Computed values

tetragonal Ga2 S2 Te1 (I4₁md, No. 109), Rh-on-Ga substitution, 1 of 16 replaced
functional: HISS
calculated widest gap near the Fermi level: 2.084 eV
calculated gap between filled and empty levels: 2.084 eV

Cu2ZnSiSe2Te2 (Fmm2), Ge substituting for Si, 1 in 4
functional: sX-LDA
calculated widest gap near the Fermi level: 0.518 eV
calculated gap between filled and empty levels: 0.518 eV

monoclinic Na1 S3 Tl1 (Cm, No. 8), neutral antisite Na on the Tl sublattice, 30-atom simulation cell
functional: HSE06 hybrid DFT
calculated widest gap near the Fermi level: 2.127 eV
calculated gap between filled and empty levels: 2.127 eV

tetragonal beryllium selenide (P4/nmm, No. 129)
functional: r²SCAN50
calculated widest gap near the Fermi level: 5.782 eV
calculated gap between filled and empty levels: 5.782 eV
experimental value: BeSe (F-43m): band gap = 4.0 eV

monoclinic Cd3 Mg2 S8 Zn3 (Pm, No. 6), Be-on-Mg substitution (site 2 of 2), 1 of 4 replaced
functional: HSE06 hybrid DFT
calculated widest gap near the Fermi level: 2.879 eV
calculated gap between filled and empty levels: 2.879 eV

graţianite (MnBi₂S₄), neutral antisite S on the Mn sublattice (site 1 of 2), 28-atom simulation cell
functional: r²SCAN+rVV10
remark: not the ground state
calculated widest gap near the Fermi level: 0.520 eV
calculated gap between filled and empty levels: 0.000 eV

zinc-blende cadmium telluride (F4̄3m, No. 216), Si-on-Te substitution, 1 of 16 replaced
functional: r2SCAN meta-GGA
calculated widest gap near the Fermi level: 0.978 eV
calculated gap between filled and empty levels: 0.000 eV
experimental value: undoped CdTe (F-43m): band gap = 1.45 eV (bulk)

zirconium disulfide, 2D sheet
functional: DFT-LDA
calculated widest gap near the Fermi level: 1.149 eV
calculated gap between filled and empty levels: 1.149 eV

triclinic Al11 O18 Rh1 (P1̄, No. 2), widely separated impurity pair
functional: r²SCAN+rVV10
calculated widest gap near the Fermi level: 2.833 eV
calculated gap between filled and empty levels: 2.833 eV

triclinic AgCN₄H₄ (P1̄, No. 2), neutral H interstitial, 40-atom simulation cell
functional: r²SCAN+D3(BJ)-ATM
remark: doubtful: the cell isn't fully relaxed
calculated widest gap near the Fermi level: 1.310 eV
calculated gap between filled and empty levels: 1.310 eV

orthorhombic Bi1 O8 Sb1 Y2 (Cmmm, No. 65), neutral O vacancy (next to 1 Sb and 2 Y), 24-atom simulation cell
functional: HSE06 hybrid DFT
remark: doubtful
calculated widest gap near the Fermi level: 1.111 eV

GaAl5P6 (P-4m2), Ge substituting for Al (site 3 of 3), 1 in 20
functional: HSE06 hybrid DFT
calculated widest gap near the Fermi level: 1.880 eV
calculated gap between filled and empty levels: 0.000 eV

Ag2CdZn3Ga2S8 (P1), B substituting for Zn (site 3 of 3), 1 in 6
functional: HSE06 hybrid DFT
calculated widest gap near the Fermi level: 2.385 eV
calculated gap between filled and empty levels: 0.000 eV

orthorhombic Al2 Ca1 S2 Se2 (Cccm, No. 66), neutral Al vacancy, 56-atom simulation cell
functional: r2SCAN meta-GGA
calculated widest gap near the Fermi level: 1.701 eV
calculated gap between filled and empty levels: 0.513 eV

triclinic As2 S4 Sr1 (P1, No. 1)
functional: HSE06 hybrid DFT
calculated widest gap near the Fermi level: 2.178 eV
calculated gap between filled and empty levels: 2.178 eV

SrLaAgS2Te (Cmcm), neutral S-on-Ag antisite, 36-atom cell
functional: r²SCAN+rVV10
calculated widest gap near the Fermi level: 1.140 eV
calculated gap between filled and empty levels: 0.000 eV

monoclinic Mg1 S3 Te2 Zn4 (Cm, No. 8), neutral Cu in an interstitial position, 30-atom simulation cell
functional: SCAN+rVV10
remark: doubtful: the moment doesn't fit the electron count, so bands are partly filled on this k-mesh
calculated widest gap near the Fermi level: 0.270 eV
calculated gap between filled and empty levels: 0.000 eV

orthorhombic Ba1 Cl2 O6 (Fdd2, No. 43)
functional: DFT (PBEsol)
calculated widest gap near the Fermi level: 5.240 eV
calculated gap between filled and empty levels: 5.240 eV

orthorhombic As4 K7 Nb1 (Pmn2₁, No. 31), Ca-on-K substitution (3-fold site), 1 of 14 replaced
functional: DFT (PBEsol)
calculated widest gap near the Fermi level: 0.721 eV
calculated gap between filled and empty levels: 0.293 eV
experimental value: undoped As4 K7 Nb1 (Pmn21): band gap = 1.8 eV

triclinic As2 Ga7 P2 Sb3 (P1, No. 1), Al-on-Ga substitution (next to 4 Sb), 1 of 14 replaced
functional: HSE06 hybrid DFT
calculated widest gap near the Fermi level: 0.696 eV
calculated gap between filled and empty levels: 0.696 eV

Sc7GaN8 (C2/m)
functional: HSE06 hybrid DFT
calculated widest gap near the Fermi level: 1.241 eV
calculated gap between filled and empty levels: 1.241 eV

orthorhombic calcium orthogermanate (Fddd, No. 70), Sb-on-Ge substitution, 1 of 6 replaced
functional: r²SCAN+D3(BJ)-ATM
calculated widest gap near the Fermi level: 2.822 eV
calculated gap between filled and empty levels: 0.440 eV

rhombohedral ordered Hg₀.₂₅Zn₀.₇₅S (R3m, No. 160)
functional: HSE06 hybrid DFT
calculated widest gap near the Fermi level: 1.377 eV
calculated gap between filled and empty levels: 1.377 eV

gamma-gallium selenide
functional: HSE06+D3
calculated widest gap near the Fermi level: 1.937 eV
calculated gap between filled and empty levels: 1.937 eV
experimental value: band gap = 2.0 eV